We ran r2SCAN-L on Al1 Pb1 Re1 (P4/nmm) and found that its mean atomic volume is 19.6 Å^3/atom. We ran optB86b-vdW on NiAs-type IrSn (P63/mmc) (at 3 GPa) and found that its DOS near EF (about ±0.2 eV) is 0.381 states/eV per atom and its mean Fermi velocity ⟨vF⟩ is 7.947 10⁵ m/s. We ran PBEsol+U on AgZnVSO3 (P1) and found that its mixing energy relative to AgZnVO4 and AgZnVS4 in the I-4 structure is -28.53 meV/atom. We ran MACE-MPA-0 (machine-learned potential) on K1 Na4 Rb3 S4 (I4mm) and found that its transverse sound velocity vt of the polycrystalline aggregate is 2.036 km/s and its θD from elastic constants is 223.1 K. When Sr2PbS3 (P-3m1) is calculated with TASK, the theoretical smallest direct gap is 3.426 eV. We ran LDA (VWN) on MnRu2Sb (Fm-3m) and found that its DOS near EF (about ±0.2 eV) is 0.674 states/eV per atom, its mean Fermi velocity ⟨vF⟩ is 2.728 10⁵ m/s, its electron spin polarization in an energy window around EF is 95.39 % and its largest on-site spin moment is 3.394 μB. In the lab, it shows an ordered moment of 4.4 μB (for Mn, neutron diffraction). When In4 S7 Sn1 (P-3m1) (in the SnIn4Se7 lattice) is calculated with r2SCAN+rVV10, the lowest q = 0 optical phonon frequency ν_opt (minus sign if imaginary) is -122.7 cm^-1. We ran PBEsol on Al1 Cu1 Ti1 (P4/nmm) and found that its ρλ along the c-axis is 19.43 10⁻¹⁶ Ω m², its polycrystalline Poisson's ratio ν (Hill average) is 0.299, its polycrystalline P-wave velocity is 6.246 km/s, its transverse sound velocity vt of the polycrystalline aggregate is 3.341 km/s and its θD from elastic constants is 458.5 K. When Al4 As4 B1 Sb1 (Imm2) (6 GPa) is calculated with PBEsol (remark: doubtful), the average electronic part of the relative permittivity is 10.39 and the direction-averaged n(0) is 3.223. We ran r2SCAN on La1 Na1 Te2 (R-3m) and found that its directionally averaged hole effective mass (harmonic mean) is 0.885 mₑ. When Al3 Hf2 Ir3 Mg3 Zr1 (Imm2) is calculated with r2SCAN+D3(BJ)-ATM, the mean atomic volume is 16.2 Å^3/atom. We ran r2SCAN on In1 Ti5 (P-6m2) (10 GPa) and found that its mean atomic volume is 16.8 Å^3/atom.